At the MACE-MPA-0 (machine-learned potential) level, Ti2Hf3Nb2C7 [Imm2] shows a lowest q = 0 optical phonon frequency ν$_{opt}$ (minus sign if imaginary) of 99.87 1/cm.

At the DFT (LDA) level, monoclinic K$_{2}$SnCl$_{6}$ (potassium hexachlorostannate(IV)) [P2$_{1}$/c, monoclinic] (remark: doubtful: it includes the strain energy of another functional's geometry) shows a total-energy difference E − E_P4/mnc of -0.290 meV/atom.

At the DFT-PBEsol level, orthorhombic GaIn$_{3}$P$_{3}$Sb [Pmm2, orthorhombic] (shear strain of +2.25% between the [001] and [100] directions) shows a strain-induced change in total energy of 1.605 meV/atom and a shear stress of 0.883 GPa.

At the DFT-r2SCAN level, orthorhombic hafnium titanium nitride Hf$_{2}$TiN$_{3}$ [Immm, orthorhombic] (+1.6% biaxial strain parallel to (001)) shows a density of electronic states g(E) within roughly 0.2 eV on either side of the Fermi level of 0.389 states/eV per atom.

At the PET-OMat-S (machine-learned potential) level, orthorhombic HgMg$_{7}$Se$_{6}$Te$_{2}$ [Amm2, orthorhombic] shows a formation enthalpy of -1.0 eV atom⁻¹.

At the MACE-MPA-0 (machine-learned potential) level, tetragonal hafnium tantalum carbide HfTa$_{2}$C$_{3}$ [I4/mmm, tetragonal] shows a compression modulus of 343 GPa.

At the PBE+D2 level, monoclinic cadmium zinc oxide CdZn$_{2}$O$_{3}$ [Cm, monoclinic] shows a calculated minimum direct band gap of 0.221 eV.

At the MACE-MPA-0 (machine-learned potential) level, MgRuO3 [C2/c] shows a lowest q = 0 optical phonon frequency ν$_{opt}$ (minus sign if imaginary) of 53.20 1/cm.

At the DFT-PBE level, monoclinic GeSi$_{3}$Sn$_{4}$ [Pm, monoclinic] (-3% [010] uniaxial strain) shows a longest center-to-vertex distance in the Si coordination polyhedron of 2.744 Å and an average transverse strain of 0.834 %.

At the DFT-PBEsol level, tetragonal PSbTe$_{2}$Th$_{2}$ [P$\bar{4}$m2, tetragonal] shows a V/N of 27 A^3/atom.

At the PBE0@PBE level, monoclinic zirconium platinum sulfide ZrPtS$_{4}$ [P2/m, monoclinic] (-1.5% [010] uniaxial strain) shows a calculated minimum direct band gap of 2.388 eV.

At the rVV10 level, 2H-molybdenum(IV) telluride [P6$_{3}$/mmc, hexagonal] (+3.6% strain along the [1$\bar{1}$00] axis, no transverse cell relaxation) (remark: without LO-TO splitting) shows a maximum zone-center phonon frequency (no LO-TO splitting) of 268 1/cm. As measured, unstrained MoTe2 (P63/mmc) has a highest zone-centre phonon of 290 cm⁻¹ (micro-Raman).